At the DFT (LDA) level, InCu5 (P-62m, no. 189) shows a volume of 12 Å³/atom. At the MACE-MPA-0 (machine-learned potential) level, molybdenum monoboride (MoB) (I4_1/amd, no. 141) (+0.8% biaxial strain in the (100) plane) shows a lowest optical phonon at the zone centre (negative if imaginary) of 139.2 cm⁻¹. According to DD-r²SCANH, InGa2AlP4 (P-42m) has a calculated band gap of 2.3 eV. According to DFT-r2SCAN, CuAgAl2Se4 (I-4) has a volume of 23 Å³/atom. According to vdW-DF3-opt1, IrPt (R-3m) has a volume of 15 Å³/atom. According to DFT-r2SCAN, strontium indium oxide (SrIn2O4) (C2, no. 5) has a mean distance from the In site to its 4 nearest neighbours of 2.121 Å. At the AM05 level, SnTiO4 (I-4m2, no. 119) shows an energy of formation of -2.2 eV/atom. At the DFT-r2SCAN level, rhenium triboride (ReB3) (R-3m, no. 166) shows a resistivity from phonons at 300 K (in the basal plane) of 72.34 μΩ cm, a resistivity from phonons at 300 K (along c) of 40.30 μΩ cm, an electron-phonon coupling constant λ of 1.141 and an electrons' mean free path at 300 K of 2.278 nm. At the DFT-PBEsol level, NiIr4 (R-3m, no. 166) shows a lowest optical phonon at the zone centre (negative if imaginary) of 69.87 cm⁻¹. At the PET-OMat-S (machine-learned potential) level, GaTi2N (R-3m, no. 166) (+1.5% shear strain between [1-100] and [0001]) shows an energy relative to the unstrained cell of 0.827 meV/atom and a shear stress of 1.321 GPa. According to v2-sregTM, γ-MoC (P-6m2) has a density of states within about 0.2 eV of the Fermi level of 0.206 states/eV per atom and a mean Fermi velocity of 5.659 10⁵ m/s. According to DFT-PBEsol, InAl3P2Sb2 (C2) has a calculated smallest direct gap of 1.216 eV. According to DFT-r2SCAN, two-layer pseudowollastonite (CaSiO3) (C2/c) (+2% biaxial strain in the (001) plane) has a lattice constant a of 12.04 Å, a lattice constant b of 6.983 Å, a lattice constant c of 10.38 Å, a density of 2.858 g/cm³, a mean distance to the nearest neighbour of 1.747 Å and a shortest distance from O to its first shell of neighbours of 1.586 Å. In the lab, unstrained CaSiO3 (pseudowollastonite, C2/c) shows a density of 2.9 g/cm³. According to SevenNet-0 (machine-learned potential), ZrHfCS (R3m, no. 160) has a volume of 15 Å³/atom. According to GW (G0W0@HSE06), SnCd3S2Te2 (P3m1, no. 156) (at 6 GPa) has a calculated smallest direct gap of 1.339 eV. At the r²SCAN+rVV10 level, sulfur(VI) oxide (SO3) (P2_1/c, no. 14) (+2.25% biaxial strain in the (001) plane, other dimensions held) shows an energy relative to the unstrained cell of 2.146 meV/atom and a mean in-plane stress, positive in tension of 1.100 GPa. At the SCAN level, PbHfO3 (R3m) shows a calculated smallest direct gap of 3.364 eV. When PbHfO3 (perovskite, Pbam) is measured, the band gap is 3.4 eV (optical measurement). At the MACE-MPA-0 (machine-learned potential) level, W2MoH3 (Cmcm, no. 63) shows a shear modulus (Hill average) of 119.9 GPa, a Young's modulus (Hill average) of 320.3 GPa, a highest zone-centre vibration of the computed cell of 1159 cm⁻¹, an energy of mixing from WH and MoH in the P63/mmc structure of 9.512 meV/atom, a Poisson's ratio (Hill average) of 0.336 and a longitudinal speed of sound in a polycrystal of 5.770 km/s. At the M06-SX level, Al2PSbO8 (Cmmm, no. 65) shows a calculated band gap of 4.7 eV. According to DFT-HSE06, SrZn2F6 (P-31m) has a calculated smallest direct gap of 7.359 eV. At the MACE-MPA-0 (machine-learned potential) level, Lu3O4Br (P4/mmm) shows an energy of formation of -3.4 eV/atom. At the DFT-r2SCAN level, PdSn (P63/mmc) shows a density of states within about 0.2 eV of the Fermi level of 0.462 states/eV per atom and a mean Fermi velocity of 8.199 10⁵ m/s. According to DFT-PBEsol, CdBiS2Br (C2/m) has an energy of formation of -0.6 eV/atom. According to DFT-HSE06, barium zinc tungstate (Ba2ZnWO6) (Fm-3m, no. 225) (+3.6% biaxial strain in the (110) plane) has a density of 7.336 g/cm³, a mean distance to the nearest neighbour of 2.129 Å, a shortest distance from O to its first shell of neighbours of 1.929 Å, a longest distance from O to its first shell of neighbours of 2.275 Å and a strain normal to the (110) plane of -2.351 %.